Within r2SCAN meta-GGA, VMnOsSi [F-43m] is found to have a magnetic moment of 0.0 μB per atom. Within r2SCAN+rVV10, CsLi2TaS4 [I-42m] is found to have a magnetic moment of 0.0 μB per atom. MnFeScO4 [Imma] was studied in r2SCAN meta-GGA, where its magnetic moment equals 0.0 μB per atom. AlHSe [P21/m] was studied in r2SCAN meta-GGA, where its magnetic moment equals 0.0 μB per atom. KCuTe [P63/mmc] was studied in r2SCAN meta-GGA, where its magnetic moment equals 0.0 μB per atom. LiIO4 [I41/a] was studied in r2SCAN meta-GGA, where its magnetic moment equals 0.0 μB per atom. Fe2AlGe [Fm-3m] was studied in r2SCAN meta-GGA, where its magnetic moment equals 0.0 μB per atom. LiBF4 [P3121] was studied in DFT (PBE), where its magnetic moment equals 0.0 μB per atom. Within r2SCANh, Ra2AcBiO6 [I4/m] is found to have a magnetic moment of 0.0 μB per atom. B2O3 [R32] was studied in HSE06 hybrid DFT, where its magnetic moment equals 0.0 μB per atom. Within r2SCAN+rVV10, ScZrCl6 [Pmma] (remark: the magnetic order is undecided) is found to have a magnetic moment of 0.0 μB per atom. OsRhAl2 [I4/mmm] was studied in r2SCAN meta-GGA, where its magnetic moment equals 0.0 μB per atom. NaMgPtH6 [F-43m] was studied in r2SCAN meta-GGA, where its magnetic moment equals 0.0 μB per atom. BiMnO(AsO4) [C2/c] was studied in r2SCAN+U, where its magnetic moment equals 0.0 μB per atom. BeSb2 [I41/amd] was studied in r2SCAN meta-GGA, where its magnetic moment equals 0.0 μB per atom. Within DFT (PBE), Li2CoAl2 [I4/mmm] is found to have a magnetic moment of 0.0 μB per atom. Dy2CuO4 [I4/mmm] was studied in r2SCAN meta-GGA (remark: 4f moments left out), where its magnetic moment equals 0.0 μB per atom. Within DFT (PBE), Ta4B7 [P-6m2] is found to have a magnetic moment of 0.0 μB per atom. Within r2SCAN meta-GGA, CsLi2F3 [Cmc21] is found to have a magnetic moment of 0.0 μB per atom. Within r2SCAN meta-GGA, Zr2Ag [I4/mmm] is found to have a magnetic moment of 0.0 μB per atom. KNaO [P63/mmc] was studied in r2SCAN meta-GGA, where its magnetic moment equals 0.0 μB per atom. LaZrN2I [Cmcm] was studied in r2SCAN+rVV10, where its magnetic moment equals 0.0 μB per atom. Ge2SeS [P21/m] was studied in r2SCAN+rVV10, where its magnetic moment equals 0.0 μB per atom. CaY2Te4 [C2/m] was studied in r2SCAN+rVV10, where its magnetic moment equals 0.0 μB per atom. Within DFT (PBE), GdAlO3 [R-3c] is found to have a magnetic moment of 0.0 μB per atom. Within r2SCAN+U+rVV10, MnAlBr5 [C2/c] is found to have a magnetic moment of 0.0 μB per atom. Within DFT (PBE), BaAu2 [Fd-3m] is found to have a magnetic moment of 0.0 μB per atom. Within r2SCAN meta-GGA, Cs3Rb3Y2F12 [R3] is found to have a magnetic moment of 0.0 μB per atom. LuFe3Co2 [P6/mmm] was studied in r2SCAN meta-GGA, where its magnetic moment equals 1.8 μB per atom. Within DFT (PBE), NiBe2Al [Fm-3m] is found to have a magnetic moment of 0.0 μB per atom. When La2CoMnO6 (P21/c) is measured, the saturation moment per atom is 0.568 μB (powder, 5 K, vibrating-sample magnetometry at 5 T). rhombohedral La2CoMnO6 was studied in r2SCAN+U, where its magnetic moment equals 0.6 μB per atom. ScBC3 [Pmc21] was studied in DFT (PBE), where its magnetic moment equals 0.0 μB per atom.